First-principles data

The (001) surface of Ni5AlTe2 (I4/mmm) was studied in r2SCAN+rVV10, where its work function Φ equals 4.43 eV. The (101̄1) surface of Al6 Co2 Ga3 Sr1 (P6/mmm) (no spin) was studied in r²SCAN, where its work function Φ equals 3.69 eV. Within r2SCAN+rVV10, the (100) surface of Rh1 Te2 (Pa3̄) is found to have a work function Φ of 4.61 eV. Within r2SCAN+rVV10, the (110) surface of Se1 Te3 (C2/m) is found to have a work function Φ of 4.89 eV. The (011̄2) surface of Sb2 Te1 (P3̄m1) was studied in r2SCAN+rVV10, where its work function Φ equals 4.30 eV. Within r²SCAN, the (100) surface of Cu15Si4 (I-43d) is found to have a work function Φ of 4.65 eV. Within PBEsol, the (210) surface of Be1 Ni1 Si1 (Pnma) (no spin) is found to have a work function Φ of 4.78 eV. The (101̄2) surface of Er1 Mg2 S3 (P3̄m1) was studied in r²SCAN, where its work function Φ equals 2.32 eV. Within r2SCAN+rVV10, the (10-13) surface of C40 TaSi2 (P6222) is found to have a work function Φ of 4.78 eV. Experimentally, TaSi2 (P6422) has a work function of 4.75 eV. The (211) surface of Ta1 Tc2 V1 (Fm3̄m) was studied in r²SCAN, where its work function Φ equals 3.98 eV. Within r²SCAN, the (170) surface of B1 Mn2 Re1 (Cmcm) is found to have a work function Φ of 4.43 eV. Within r²SCAN, the (130) surface of C4 W4 Yb1 (I4/m) is found to have a work function Φ of 4.05 eV.